At the r²SCAN level, the (110) surface plane of beta-CoGa shows a surface energy of 1.60 J/m2. According to G0W0 from HSE06, Al(IO3)3 (space group P63, no. 173) has a least direct gap by G0W0 from HSE06 of 6.32 eV and an excess of the least direct gap over the band gap by G0W0 from HSE06 of 0.08 eV. According to r²SCAN, the (331) surface of NiSi2 (space group Fm-3m) (no spin) has a work function of 4.80 eV. When NiSi2 (Fm-3m) is measured, the work function is 5.03 eV. According to r²SCAN, YAl2Si2 (space group P-3m1, no. 164) has a net moment of 0.00 μB/atom. At the r2SCAN+rVV10 level, the (110) surface plane of HgZn2Te2S (space group Cmc21, no. 36) shows an ionization energy of 5.53 eV. At the r²SCAN level, KFeAlH6 (space group P312) shows a bulk modulus of 48 GPa. At the r²SCAN level, RuNbO4 (space group I41md) shows a volume of 11.2 Å³/atom. At the r2SCAN+U+rVV10 level, orthorhombic CaMoO3 shows a largest atomic moment of 1.01 μB, a magnetisation of 0.00 T and a lead of parallel spins over the best other order of -65 meV per magnetic atom. At the r²SCAN level, the (13-3) surface plane of AgMgGaTe3 (space group Cc, no. 9) shows a surface energy of 0.30 J/m2. At the r2SCAN+rVV10 level, HIO3 (space group P212121) shows a volume of 11.9 Å³/atom. Experiment gives it a volume of 12.29 Å³/atom (diffraction). At the r²SCAN level, Fe6CoSi (space group R-3m, no. 166) shows a density of 7.64 g/cm³, an energy above competing phases of 22 meV/atom, a cohesive energy of 4.83 eV/atom and a states at Fermi level of 0.48 per eV per atom. According to r²SCAN, Co2Ga3 (space group P-3m1, no. 164) has an energy of formation of -0.16 eV/atom.